DFT results

DFT-r2SCAN gives Nb₃Sr₂BaO₉ [P4/mmm] a volume per atom of 13.4 A^3/atom. DFT (LDA) gives CuPbSe₂ [P4/mmm] a volume per atom of 22.3 A^3/atom. MACE-MPA-0 (machine-learned potential) gives SnHfSr₂Te₆ [P-3m1] (at a pressure of 3 GPa) a volume per atom of 31.3 A^3/atom. DFT-PBEsol predicts that AlScO₃ [R3c] has a volume per atom of 9.8 A^3/atom. Measurements on AlScO3 (Pnma) find a volume of 9.30 Å³/atom (293 K, diffraction). WC gives WC-type VN [P-6m2] a volume per atom of 8.5 A^3/atom. When VN (Fm-3m) is measured, the volume is 8.77 Å³/atom (diffraction). DFT-PBEsol predicts that Sc5YN6 [P2/m] has a volume per atom of 11.7 A^3/atom. Tersoff (force field) gives wurtzite SiGe [P63mc] (+1% uniaxial strain along [1-100]) a volume per atom of 21.4 A^3/atom. DFT-PBE predicts that Si₆Ge₃CSn₂ [Cm] (ε_biax = -2.25% in the (001) plane) has a volume per atom of 20.9 A^3/atom. DFT-PBEsol predicts that Ge₅Si [P3m1] has a volume per atom of 22.4 A^3/atom. PBE+D3(BJ) predicts that BiSbSe2Te [R3m] has a volume per atom of 28.9 A^3/atom. DFT-PBE predicts that CoTi₃Si₃Ge [Pm] has a volume per atom of 14.5 A^3/atom. MACE-MPA-0 (machine-learned potential) gives ordered Ta₀.₅Nb₀.₅Co₃ [P4/mmm] (ε_biax = -0.8% in the (001) plane) a volume per atom of 12.1 A^3/atom.